Computed values

* monoclinic RuCo2NiSi8 (space group Cm), under uniaxial strain of -1% in the [001] direction: DFT (PBEsol) V/N 13.2 Å³ per atom
* wurtzite magnesium telluride, relaxed from Cmc2_1: PET-OMat-S (machine-learned potential) V/N 34.5 Å³ per atom; vs experiment: volume 32.42 Å³/atom (diffraction)
* trigonal InGaAs2 (space group P3m1), +1.5% (11-20) biaxial strain: DFT (PBE) V/N 27.2 Å³ per atom
* high-temperature clinoenstatite (magnesium metasilicate), pressurized to 2.5 GPa: rigid-ion Morse (force field) V/N 10.7 Å³ per atom; vs experiment: MgSiO3 (Pbca) at ambient pressure: volume 10.43 Å³/atom (diffraction)
* orthorhombic NbW2RuO8 (space group Cmmm): DFT (PBE) V/N 11.4 Å³ per atom
* monoclinic Nb3WO8 (space group C2/m), under uniaxial strain of -0.75% in the [010] direction: DFT (PBE) V/N 11.8 Å³ per atom
* Pb5S2Se2Te (space group I4mm): PET-MAD-S 1.6 (machine-learned potential) V/N 29.8 Å³ per atom
* cubic NaBi2 (space group Fd-3m): r2SCAN+rVV10 V/N 34.0 Å³ per atom
* beta-Si3N4 (space group P63/m), +2.25% uniaxial strain along [0001]: non-SCC DFTB (tight binding) V/N 10.6 Å³ per atom; vs experiment: unstrained Si3N4 (P63/m): volume 10.39 Å³/atom (150 K, diffraction)
* tetragonal MgCu2 (space group I4/mmm): vdW-DF-C09 V/N 13.7 Å³ per atom; vs experiment: MgCu2 (Fd-3m): volume 14.42 Å³/atom (diffraction)
* trigonal TiRuNbN3 (space group P3m1): SCAN V/N 10.1 Å³ per atom
* monoclinic HfGe2Si3N8 (space group Cm), under uniaxial strain of +0.8% in the [001] direction: PET-OMat-S (machine-learned potential) V/N 10.0 Å³ per atom